We ran r²SCAN on Al1 Cu1 Te2 (R3m, #160) and found that its average volume per atom is 27.5 A^3/atom.

When Al4 As1 B2 N4 P1 (Cm, #8) is calculated with PET-OMat-S (machine-learned potential), the average volume per atom is 11.6 A^3/atom.

When Nb1 Ta2 W1 (F-43m, #216) is calculated with PBEsol, the average volume per atom is 17.0 A^3/atom.

We ran PBEsol on Pt1 S1 (P4₂/m, #84) (-3% uniaxial strain along [110]) and found that its average volume per atom is 16.7 A^3/atom. Experiment gives unstrained Pt1 S1 (P42/mmc) a volume of 18.36 Å³/atom (diffraction).

We ran r²SCAN on Al1 N1 (P4₂/mnm, #136) (at 6 GPa) and found that its average volume per atom is 10.5 A^3/atom. Experiment gives Al1 N1 (P63mc) at ambient pressure a volume of 10.43 Å³/atom (diffraction).

We ran PBEsol on N1 Ti1 (P-62m, #189) and found that its average volume per atom is 10.3 A^3/atom. In experiments on N1 Ti1 (Fm-3m), the volume is 9.49 Å³/atom (diffraction).

We ran PET-OMat-S (machine-learned potential) on VW (Fd-3m) (-0.75% biaxial strain in the (111) plane) and found that its average volume per atom is 14.8 A^3/atom.

When Ge1 Si7 V1 W3 (P4mm, #99) is calculated with vdW-DF3-opt2, the average volume per atom is 13.6 A^3/atom.

When Ge1 O8 Si3 (C2/m, #12) is calculated with PBEsol, the average volume per atom is 8.2 A^3/atom.

When Ba2 Cd1 F2 Te2 (P-4m2, #115) is calculated with HSE06, the average volume per atom is 28.6 A^3/atom.

When As2 Na3 Rb3 (R-3m, #166) is calculated with N12-SX, the average volume per atom is 36.5 A^3/atom.

When Ge1 Pt2 Si1 Ti2 (P-4m2, #115) is calculated with HSE12s, the average volume per atom is 16.9 A^3/atom.

When Ba2 Ni1 O6 Te1 (Fm-3m, #225) is calculated with r²SCAN (remark: not the ground state), the average volume per atom is 13.3 A^3/atom. Experiment gives Ba2 Ni1 O6 Te1 (R-3m) a volume of 13.87 Å³/atom (diffraction).

We ran GFN1-xTB (tight binding) on B3N2As (I-4m2) and found that its average volume per atom is 8.3 A^3/atom.

When Hf1 Lu2 N3 (P-3m1, #164) is calculated with HSE12, the average volume per atom is 12.6 A^3/atom.

We ran PET-OMat-S (machine-learned potential) on Nb1 Si6 Ta2 (C222, #21) and found that its average volume per atom is 14.7 A^3/atom.

When C2 Sr1 (P4₂/mnm, #136) is calculated with vdW-DF-cx, the average volume per atom is 20.3 A^3/atom. Experimentally, C2 Sr1 (I4/mmm) has a volume of 19.09 Å³/atom (diffraction).

When Al3 B1 N3 Sb1 (P3m1, #156) is calculated with OFR2, the average volume per atom is 12.9 A^3/atom.

We ran HSE06 on Ba2CaScSb2 (P-4m2) and found that its average volume per atom is 35.3 A^3/atom.

When Cd1 Cu2 S1 Se3 Si1 (Cm, #8) (+0.8% uniaxial strain along [100]) is calculated with HSE06, the average volume per atom is 21.9 A^3/atom.

We ran PET-OMat-S (machine-learned potential) on Zr2NbCo2 (Immm) and found that its average volume per atom is 17.1 A^3/atom.

We ran PBEsol on Hg5 S3 Te2 (Imm2, #44) and found that its average volume per atom is 28.6 A^3/atom.

When OsIr3 (Cmmm) is calculated with r²SCAN+SOC, the average volume per atom is 14.2 A^3/atom.

When Al1 Ni2 (Cmc2₁, #36) is calculated with EAM (force field) (remark: doubtful: it relaxed to a cell whose proportions differ from the given one's by over 8%), the average volume per atom is 12.8 A^3/atom.